Simulation summary

| Compound | Symmetry | System | lab value | Method | Remark | Result |
|---|---|---|---|---|---|---|
| tetragonal LaNiSi | I4<sub>1</sub>md | Co substituting for Ni, under -1.5% of biaxial strain in the (001) plane (on the ordered crystal's own axes), 1 in 10 | - | r²SCAN+rVV10 | doubtful: it includes the strain energy of another functional's geometry | substitution energy E<sub>sub</sub> 0.73 eV |
| TaMoN2 | P-3m1 | - | - | DFT-PBEsol | - | electronic density of states near the Fermi level (within about 0.4 eV) 0.420 states/eV per atom |
| monoclinic PdS<sub>6</sub>Ta<sub>2</sub> | C2/m | - | - | PBE+D3(BJ) | - | electronic density of states near the Fermi level (within about 0.4 eV) 0.138 states/eV per atom |
| NiAs-type vanadium monophosphide | P6<sub>3</sub>/mmc | - | volume 13.62 Å³/atom (diffraction) | DFT-PBEsol | - | mean atomic volume 13.0 Å3/atom |
| hexagonal MoSeTe | P6<sub>3</sub>mc | two-dimensional structure, 2 layers | - | PBE+D3(BJ) | doubtful | EA 4.70 eV |
| monoclinic InGaO3 | C2/m | (100) surface, 19.1 Å film | bulk InGaO3 (β-Ga2O3 type, C2/m): band gap 3.3 eV (approximate) | r²SCANh | - | computed minimum direct band gap 3.255 eV |
| monoclinic ordered MgGa<sub>1.5</sub>Al<sub>0.5</sub>O<sub>4</sub> | Cm | - | - | TPSS | doubtful: it includes the strain energy of another functional's geometry | ΔE<sub>f</sub> -2.42 eV/atom |
| orthorhombic B<sub>2</sub>NbTi | Pmn2<sub>1</sub> | (100) surface plane, 9.3 Å film | - | DFT-PBEsol | - | E<sub>vac</sub> − E<sub>F</sub> 3.94 eV |
| orthorhombic GeO<sub>4</sub>Ti | Cmmm | - | - | LAK | - | computed maximum bandgap in the neighbourhood of the Fermi energy 1.935 eV; computed electronic gap between occupied and empty levels 1.935 eV |
| NbPS | Immm | (001) surface, 5.9 Å film | - | DFT-PBE | - | E<sub>surf</sub> 1.41 J/m² |
| tetragonal Ga<sub>3</sub>Ir | P4<sub>2</sub>/mnm | - | - | revPBE | - | mean atomic volume 18.7 Å3/atom |
| thortveitite (Sc2Si2O7) | C2/m | - | - | PBEsol0 | - | computed minimum direct band gap 7.360 eV |
| TiSi2-type titanium digermanide | - | (100) surface plane, 3.8 Å film | - | DFT-PBE | doubtful: it includes the strain energy of another functional's geometry | E<sub>surf</sub> 1.39 J/m² |
| trigonal Ge<sub>5</sub>Si | P3m1 | Ga substituting for Si, 1 in 4 | - | DFT (r2SCAN) | - | computed electronic gap between occupied and empty levels 0.000 eV |
| CsCaCl3 | Cmmm | Cd substituting for Ca, under -1.5% of biaxial strain in the (110) plane (on the ordered crystal's own axes), 1 in 6 | - | DFT-PBE | - | cell parameter a 7.613 angstrom; cell parameter along the b axis 7.761 angstrom; length of lattice vector c 5.383 angstrom; average bond length at the dopant site (6 nearest neighbors) 2.660 angstrom; per-atom volume change ΔV/V<sub>0</sub> -0.738 % |
| BiInSe3 | - | Ga substituting for In in a sheet, under -0.8% of biaxial strain in its plane, 1 in 7 | - | DFT-PBE | - | cell parameter a 4.068 angstrom; distance between the outermost atomic planes 6.854 angstrom; average bond length at the dopant site (6 nearest neighbors) 3.019 angstrom; per-atom area change ΔA/A<sub>0</sub> 0.000 % |
| monoclinic Cd<sub>6</sub>S<sub>3</sub>Se<sub>2</sub>Te | Cm | neutral interstitial Te, 36-atom cell | - | DFT-PBEsol | - | computed maximum bandgap in the neighbourhood of the Fermi energy 0.421 eV; computed electronic gap between occupied and empty levels 0.421 eV |
| Ta2O5 | Cmmm | (010) surface, 6.5 Å film | - | PW91 | - | E<sub>vac</sub> − E<sub>VBM</sub> 5.37 eV |
| tetragonal CoFe<sub>8</sub>Mn<sub>4</sub>Ni<sub>3</sub> | I4mm | - | - | SevenNet-l3i5 (machine-learned potential) | - | ω<sub>max</sub>(Γ) of the simulation cell 285.3 cm⁻¹; enthalpy of mixing ΔH<sub>mix</sub> from the P4mm end members MnFe<sub>2</sub>Co and MnFe<sub>2</sub>Ni 3.066 meV/atom |
| tellurium-I | - | (10-11) surface plane, 9.5 Å film | - | SCAN | doubtful: it includes the strain energy of another functional's geometry | E<sub>surf</sub> 0.24 J/m² |
| InAlS3 | Cm | sheet, 2 layers | - | r²SCAN+D3(BJ) | - | computed minimum direct band gap 2.106 eV |
| Zn2SeTe | P-4m2 | Sb substituting for Te, 1 in 8 | undoped ZnSe0.5Te0.5 (alloy, F-43m): band gap 2.3 eV | DFT (LDA) | - | computed maximum bandgap in the neighbourhood of the Fermi energy 0.597 eV; computed electronic gap between occupied and empty levels 0.000 eV |
| monoclinic C<sub>2</sub>N<sub>3</sub>Ti<sub>5</sub> | C2/m | (100) surface plane, 10.1 Å film | - | optB88-vdW | doubtful: the k-mesh, or the interpolation on it, may be too coarse | electronic density of states near the Fermi level (within about 0.2 eV) 0.340 states/eV per atom |
| BN | Fmm2 | neutral O interstitial, 24-atom cell, B-rich | - | DFT-PBE | doubtful: it includes the strain energy of another functional's geometry | E<sub>f</sub> 1.87 eV |